Computed values

Formula, Symmetry, System, Method, Remark, Result, expt.
YRhPdZn, F-43m, "(1 1 0) surface, 9.1 Å thick", optB86b-vdW, doubtful, density of states within about 0.2 eV of the Fermi level 0.485 states/eV per atom, -
V2O3, C2/m, -, PBEsol, -, volume 9.2 Å³/atom, V2O3 (R-3c): volume 9.91 Å³/atom (diffraction)
W₂Fe₃Si, P6₃/mmc, "(10-10) surface, 12.2 Å thick", HSE06, -, density of states within about 0.2 eV of the Fermi level 0.274 states/eV per atom; spin polarisation near the Fermi level -3.59 %; largest spin moment on one atom 3.272 μB, -
beta-V₂O₅, -, "Ge_O defect (site 5 of 5), 1 out of 20", r2SCAN+D3(BJ), -, substitution energy 3.35 eV, -
SrMgGa₄, -, "(10-10)-oriented slab, roughly 12 angstroms thick, using the ordered phase's crystallographic axes", PBEsol, -, theoretical band gap 0.00 eV, -
HfNb₂CN₂, I4mm, "(1 1 0) surface, 4.4 Å thick", PBEsol, -, surface energy 1.64 J/m2, -
CaPtSn, P-62m, "(10-10) surface, 19.1 Å thick", r2SCAN, -, work function 3.04 eV, -
Hf₃ZrCN₃, Pm-3m, "V_N⁰ defect, 32-atom host supercell, chemical potentials taken from the elemental phases", r2SCAN, -, defect formation energy 4.02 eV, -
KAu₃Sn₃, Pmmn, "(1 0 0) surface, 4.7 Å thick", HSE12s, doubtful: it includes the strain energy of another functional's geometry, surface energy 0.41 J/m2, -
HfGeSe, P4/nmm, "(100) surface, 11.1 Å film", HSE06, doubtful: the gap is so narrow that the bands may be crossed or inverted, theoretical band gap 0.14 eV, -
B2 CoAl, Pm-3m, -, r2SCAN, -, density of states within about 0.4 eV of the Fermi level 0.440 states/eV per atom, -
GaAlBAs₃, Cm, "(0 1 0) surface, 3.8 Å thick", HLE17, -, electron affinity 4.38 eV, -